Calculated properties

| compound | space group | case | functional | remark | result | experimental value |
|---|---|---|---|---|---|---|
| Ta2O5 | Cmmm | - | DFT-PBEsol | - | calculated minimum direct band gap 2.722 eV | Ta2O5 (Amm2): band gap = 4.0 eV (powder, diffuse reflectance) |
| TiWC | P3m1 | - | DFT-PBE | - | a-axis lattice constant 3.008 angstrom; c 4.833 angstrom; ρ$_{calc}$ 10.68 g cm⁻³; avg. NN distance r$_{NN}$ 2.122 angstrom | - |
| ordered Ga$_{0.5}$Al$_{0.5}$As$_{0.5}$Sb$_{0.5}$ | R3m | - | PET-OMAD-S (machine-learned potential) | - | lowest optical phonon frequency at Γ (imaginary shown as negative) 52.69 cm-1 | - |
| CdBr$_2$ | - | two-dimensional structure, same cell size and shape as HgBr$_2$ | TPSS | - | ionization potential (IP) 7.37 eV | - |
| Mg$_3$F$_2$Br$_4$ | I4/mmm | +2.4% biaxial strain in (001), no Poisson relaxation | GLLB-SC | - | calculated bandgap 6.68 eV | - |
| Ge$_3$In$_2$O$_6$ | I4/mmm | - | DFT-PBEsol | without LO-TO splitting | maximum zone-center phonon frequency (no LO-TO splitting) 741 cm-1 | - |
| SrCeO$_3$ | P3m1 | under biaxial strain of -4.5% in the (0001) plane | DFT (r2SCAN) | - | mean atomic volume 14.7 Å³ per atom | - |
| CsCl-type RuSi | Pm-3m | +3% biaxial strain in (110), no Poisson relaxation | DFT (r2SCAN) | - | density of states within about 0.2 eV of the Fermi energy 0.122 states/eV per atom; ΔE vs. the undeformed cell 39.53 meV atom⁻¹; average in-plane stress (tensile positive) 15.96 GPa | - |
| ordered ZrSSe$_{0.5}$Te$_{0.5}$ | - | two-dimensional structure | DFT-PBE | doubtful | ionization potential (IP) 5.02 eV | - |
| InGa$_3$Al$_2$N$_6$ | P3m1 | +2.4% biaxial strain in (0001), no Poisson relaxation | PET-MAD-S 1.6 (machine-learned potential) | - | ΔE vs. the undeformed cell 17.91 meV atom⁻¹; average in-plane stress (tensile positive) 9.745 GPa | - |
| ordered Sn$_{0.5}$Ge$_{0.5}$Se$_{0.5}$Te$_{0.5}$ | Pmn2$_1$ | under biaxial strain of +1.5% in the (010) plane | DFT (LDA) | - | calculated bandgap 0.39 eV | - |
| Ga$_2$InB$_3$Sb$_6$ | P3m1 | - | rev-vdW-DF2 | - | heat of formation 0.31 eV/atom | - |
| Hf$_2$Nb$_2$C$_3$N | R3m | same cell size and shape as Hf$_2$Zr$_2$C$_3$N | DFT-PBEsol | - | calculated bandgap 0.00 eV | - |
| ScAlO3 | C2/m | -0.75% biaxial strain in the (001) plane | PET-OMat-S (machine-learned potential) | - | ΔE vs. the undeformed cell 1.282 meV atom⁻¹; average in-plane stress (tensile positive) -2.573 GPa | - |
| TaMoSe$_2$S$_2$ | - | two-dimensional structure | DFT (r2SCAN) | - | a-axis lattice constant 3.342 angstrom; b 5.784 angstrom; avg. NN distance r$_{NN}$ 2.468 angstrom; thickness t measured between outermost atomic centres 3.414 angstrom | - |
| PtBi$_4$ | P4/nbm | shear strain of +3.6% between the [110] and [001] directions | DFT-PBE | - | avg. NN distance r$_{NN}$ 2.950 angstrom; d$_{min}$(Pt–first shell) 2.945 angstrom; largest Pt–ligand distance in the first coordination shell 2.970 angstrom | - |